Simulation summary

Task: estimate the PBEsol result for α-quartz silicon(IV) oxide (P3221) (+1% biaxial strain in the (0001) plane) (remark: doubtful).
Answer: directionally averaged hole effective mass (harmonic mean) 3.302 m₀

Task: estimate the PBEsol result for ordered Sn0.5Ge1.5SiN4 (Pm) (+0.8% uniaxial strain along [100]).
Answer: strain energy E_s 0.306 meV atom⁻¹ and applied uniaxial stress (σ > 0 for tension) 1.113 GPa

Q: What does PET-OMAD-S (machine-learned potential) give for InAl2As2Sb (Imm2) (+0.8% uniaxial strain along [010])?
A: The cell volume per atom is 26.4 Å3/atom.

When unstrained GaP (F-43m) is measured, the highest zone-centre phonon is 364.2 cm⁻¹ (far-infrared ellipsometry).
Q: What does PBE give for zincblende gallium monophosphide (F-43m) (-1% biaxial strain in the (001) plane) (remark: without LO-TO splitting)?
A: The top zone-centre optical mode is 349 cm^-1.

Q: What does SevenNet-l3i5 (machine-learned potential) give for GaYN2 (Pmc21)?
A: The cell volume per atom is 14.9 Å3/atom.

As measured, unstrained Al2O3 (C2/m) has a volume of 9.37 Å³/atom (diffraction).
Task: estimate the rigid-ion Morse (force field) result for theta-Al2O3 (C2/m) (+1.5% biaxial strain in the (001) plane).
Answer: cell volume per atom 9.1 Å3/atom

Task: estimate the MACE-MPA-0 (machine-learned potential) result for Fe2Co2PtNi (P4/mmm).
Answer: ΔH_f -0.02 eV/atom

Q: What does PW91 give for a 2D sheet of ordered Sn0.5Ge0.5Se (+4.8% biaxial strain in its plane) (remark: doubtful)?
A: The valence band maximum below the vacuum level is 5.33 eV.

Experiment gives LuCo3B2 (P6/mmm) a volume of 10.77 Å³/atom (diffraction).
Task: estimate the PBEsol result for LuCo3B2 (P6/mmm).
Answer: cell volume per atom 10.3 Å3/atom

Task: estimate the PBEsol result for ordered Hf0.25Zr0.75 (P63/mmc) (-1.6% biaxial strain in the (0001) plane).
Answer: cell volume per atom 21.8 Å3/atom

Q: What does GFN1-xTB (tight binding) give for diamond (carbon) (+1% biaxial strain in the (001) plane)?
A: The lowest Γ-point phonon frequency excluding acoustic modes (imaginary reported as negative) is 1298 cm^-1.

Task: estimate the PBEsol result for VMn (Pm-3m).
Answer: average v_F 5.321 10⁵ m/s, Voigt–Reuss–Hill shear modulus 126.9 GPa, E_VRH 328.6 GPa, elastic stiffness coefficient c11 536.5 GPa, elastic stiffness coefficient c12 132.5 GPa and elastic stiffness coefficient c44 92.09 GPa

Q: What does PBEsol give for TaSi2 (P6/mmm)?
A: The total DOS at the Fermi energy is 0.404 states/eV per atom, the average v_F is 8.894 10⁵ m/s and the relative energy vs. the Fddd polymorph is 460.1 meV atom⁻¹.

Task: estimate the PET-MAD-S 1.6 (machine-learned potential) result for ZrMoN2 (P-3m1) (+1.5% biaxial strain in the (11-20) plane, other dimensions held).
Answer: strain energy E_s 10.33 meV atom⁻¹ and half-trace of the in-plane stress tensor (compression negative) 9.543 GPa

Task: estimate the PBEsol result for wurtzite gallium mononitride (P63mc) (+1% biaxial strain in the (0001) plane, other dimensions held).
Answer: strain energy E_s 3.144 meV atom⁻¹ and half-trace of the in-plane stress tensor (compression negative) 4.526 GPa

Q: What does PET-MAD-S 1.6+D3(BJ) (machine-learned potential) give for InGa5S6 (Cm)?
A: The bulk modulus B is 37 GPa.